* ScGaAl2Se6 (space group R3): hybrid DFT (HSE06) computed smallest direct gap 1.783 eV
* HfSn3S8 (space group P-4m2), at 3 GPa: HSE03 computed smallest direct gap 0.167 eV
* NaLiTaNbO6 (space group R3): DFT (r2SCAN) computed smallest direct gap 3.655 eV
* KNbO2S (space group P4mm): PW91 computed smallest direct gap 1.694 eV
* SnGe2Si3N8 (space group Pm), -2.4% biaxial strain in the (001) plane: HSE06@PBE computed smallest direct gap 3.910 eV
* high quartz (silica), +3% uniaxial strain along [0001]: DFT (r2SCAN) computed smallest direct gap 6.314 eV; vs experiment: unstrained SiO2 (P42/mnm): optical gap 8.75 eV (single crystal, 290 K, optical absorption threshold)
* AsSb3Se3Te3, nanosheet: DFT (PBEsol) computed smallest direct gap 0.781 eV
* CuIn5Se8 (space group P-42m), +2% biaxial strain in the (001) plane, other dimensions held: DFT (PBE) (remark: doubtful: the gap is so narrow that the bands may be crossed or inverted) computed smallest direct gap 0.131 eV; vs experiment: CuIn5Se8 (P-42m): band gap 1.32 eV (film)
* Li2Zn3Te4 (space group P-43m): PBE0@PBE computed smallest direct gap 2.994 eV
* Cd2WMoO8 (space group P2), +2.4% uniaxial strain along [001]: hybrid DFT (HSE06) computed smallest direct gap 3.883 eV
* Ge2STe (space group Cm), +2.4% uniaxial strain along [100]: GW (G0W0 from PBE) computed smallest direct gap 0.970 eV
* GaAlO3 (space group R3c): DFT (PBE) computed smallest direct gap 4.070 eV; vs experiment: GaAlO3 (alloy, R-3c): band gap 6.45 eV (film, XPS energy-loss onset)
* NaAuBr3 (space group C2/m): revTPSS computed smallest direct gap 0.384 eV
* WSSe (space group P-3m1), +2% biaxial strain in the (0001) plane: DFT (PBE) computed smallest direct gap 0.920 eV; vs experiment: WSSe (alloy, P63/mmc): optical gap 1.77 eV (1 layer, micro-photoluminescence peak)
* Zn2PbGeO6 (space group R3): DFT (LDA) computed smallest direct gap 0.160 eV
* Ge3Si7 (space group Imm2), +1.6% biaxial strain in the (001) plane: optB86b-vdW computed smallest direct gap 0.240 eV
* AlNbO4 (aluminum niobate) (space group Pbcn), -1.2% biaxial strain in the (001) plane: DFT (PBEsol) computed smallest direct gap 2.850 eV
* Al2TaNbO8 (space group Cm): DFT (PBE) computed smallest direct gap 3.896 eV
* GeSi2N4 (space group Imma), +2.25% shear strain between [010] and [001]: DFT (PBEsol) computed smallest direct gap 1.789 eV
* CsRbAu2O4 (space group Amm2): HSE06@PBE computed smallest direct gap 3.729 eV
* wurtzite beryllium selenide: HSE06@PBE computed smallest direct gap 4.946 eV; vs experiment: BeSe (zincblende, F-43m): smallest direct gap 5.5 eV (direct gap at zone centre)
* ZnBi2GeO6 (space group R3): DFT (r2SCAN) computed smallest direct gap 3.692 eV
* WO3 (tungsten trioxide) (space group P4/nmm), +1.5% uniaxial strain along [001]: GW (G0W0 from PBE) computed smallest direct gap 1.163 eV; vs experiment: unstrained WO3 (P21/c): smallest direct gap 3.5 eV (direct optical gap, photoelectrochemical)
* SrCaO2 (space group P4/mmm): DFT (PBEsol) computed smallest direct gap 3.232 eV